DFT results

HSE06+D3(BJ) predicts that C6H20Cl2N2O10 in C2/c (at a pressure of 6 GPa) has a calculated direct gap Eg,dir of 8.243 eV.
r2SCAN meta-GGA predicts that WCo2Ni in P4/mmm (+1.2% uniaxial strain along [001]) has an average volume per atom of 11.4 Å3/atom.
HISS predicts that HgCoC4N4Se4 in I-4 has an electron effective mass of 4.92 mₑ.
r2SCAN meta-GGA gives Ni3Pb4PdPt4 in I4mm (+1.5% equibiaxial strain in (100)) a DOS near EF (about ±0.4 eV) of 0.748 states/eV per atom, an E(ε) − E(0) of 1.964 meV per atom and a mean in-plane stress σ∥ (positive = tensile) of 1.077 GPa.
r2SCAN meta-GGA gives Ba2PtPdSn4 in Amm2 a DOS near EF (about ±0.2 eV) of 0.354 states/eV per atom.
r2SCAN meta-GGA predicts that BHf4O3 in Pm-3m has a crystal density of 13.31 g/cm³, a mean nearest-neighbour distance of 2.292 Å, a lattice parameter along the a axis of 4.585 Å and a ⟨dNN⟩ (O site, 6-fold coordination) of 2.292 Å.
HSE06 hybrid DFT predicts that Sr2CuSb in Fm-3m (on the lattice of Sr2AuSb) has a calculated direct gap Eg,dir of 0.586 eV.
WC gives Fe5Pt6Co in Cmmm a DOS near EF (about ±0.4 eV) of 0.822 states/eV per atom, a spin polarization around the Fermi energy of -44.48 % and a maximum local spin moment of 3.054 Bohr magnetons.
r2SCAN meta-GGA predicts that anosovite-type N5Ta3 (under uniaxial strain of +3% in the [100] direction, other dimensions fixed) has an electron effective mass of 0.46 mₑ.
DFT (PBEsol) predicts that AlPSe2Te2 in P1 has a calculated band gap of 0.39 eV.
r2SCAN meta-GGA predicts that BaO3Sb in C2/m has an E_form of -2.27 eV per atom.
HSEsol gives α-Ta2C in P-3m1 (-4.5% biaxial strain in the (10-10) plane) a DOS near EF (about ±0.2 eV) of 0.133 states/eV per atom.
Measurements on S (Fddd) at ambient pressure find a volume of 25.78 Å³/atom (diffraction). MACE-MPA-0+D3(BJ) (machine-learned potential) gives S in P3221 (at a pressure of 1.5 GPa) an average volume per atom of 23.2 Å3/atom.
PET-OMAD-S (machine-learned potential) gives Zr3TiC2Sn2 in P3m1 (+2.4% uniaxial strain along [11-20]) an average volume per atom of 17.0 Å3/atom.
DFT (PBEsol) gives Ba2O9SrTi3 in Amm2 (-3% equibiaxial strain in (010)) a longest Ba bond length in the first coordination shell of 2.898 Å and an out-of-plane strain normal to (010) of 1.647 %.
r2SCAN meta-GGA gives Cs2O4U in I4/mmm (+2.25% equibiaxial strain in (001)) a minimum optical phonon frequency ω_min at the Γ point (imaginary modes negative) of 65.07 1/cm, a mean high-frequency relative permittivity of 3.765, an isotropically averaged refractive index n(λ → ∞) of 1.940 and a birefringence (ne − no) of -0.229.
TASK gives BaHfS3 in R-3 a median of the optical transition energies of 7.144 eV.
DFT (PBEsol) predicts that Br6K2Os in Fm-3m (-1% strain applied along the [111] axis) has a total magnetic moment per atom of 0.22 μ_B/atom.
r2SCAN meta-GGA gives CaFeO6Sc2 in R-3 a maximum local spin moment of 1.875 Bohr magnetons.
GFN1-xTB (tight binding) gives As5B6Sb in Pm (-1% equibiaxial strain in (100)) a calculated direct gap Eg,dir of 0.993 eV.
PET-OMat-S (machine-learned potential) gives FeIrTa2V4 in Pm (+1% strain applied along the [010] axis) an E(ε) − E(0) of 1.339 meV per atom and a uniaxial stress (tension positive) of 2.973 GPa.
HSE06 hybrid DFT predicts that HfNiO6Sr2 in P4/mmm (under biaxial strain of -2.25% in the (110) plane, other dimensions fixed) has a calculated band gap of 0.00 eV.
DFT (PBEsol) gives BaCo2Ge2 in I4/mmm an average volume per atom of 18.8 Å3/atom.
HSE06 hybrid DFT gives Hf2Pd3Au4 in C2/m (+2.4% uniaxial strain along [010], other dimensions held) a calculated band gap of 0.00 eV.
DFT (PBEsol) predicts that Co4Ga2MnV in R-3m (R-3m-type order, 100% pairs of dissimilar atoms) has an average volume per atom of 11.4 Å3/atom.
DFT (PBEsol) predicts that Br3ClFeNa in P1 has a crystal density of 2.875 g/cm³, a mean nearest-neighbour distance of 2.343 Å, a lattice parameter along the a axis of 6.394 Å, a lattice constant b of 6.425 Å, a c-axis lattice parameter of 6.480 Å and a ⟨dNN⟩ (Na site, 4-fold coordination) of 2.844 Å.
TM predicts that InPtTi6 in Pm-3 (at a pressure of 1.5 GPa) has a DOS near EF (about ±0.2 eV) of 1.195 states/eV per atom.
MS-PBEl gives Al4CoPd3Sr2 in P-4m2 (in the Sr2CoPd3Ga4 lattice) a DOS near EF (about ±0.2 eV) of 0.596 states/eV per atom, a spin polarization around the Fermi energy of -4.78 % and a maximum local spin moment of 0.982 Bohr magnetons.
vdW-DF2 predicts that Cr3Au5 in Cmmm (remark: not the ground state; doubtful: it includes the strain energy of another functional's geometry) has an E_form of 0.34 eV per atom.
r2SCAN meta-GGA gives a two-dimensional structure of AlSe (biaxial strain ε∥ = -2%) an electron affinity χ of 3.81 eV.
DFT-LDA predicts that NaCl-type HgO (I4/mmm symmetry prior to optimization) has a DOS near EF (about ±0.2 eV) of 0.377 states/eV per atom, an average Fermi velocity of 3.302 10⁵ m/s and a total energy with respect to the NaCl-type structure of 0.00 meV per atom.
AM05 gives ordered TaW0.2Mo0.8 in P4/mmm (remark: doubtful: it includes the strain energy of another functional's geometry) an E_form of -0.16 eV per atom.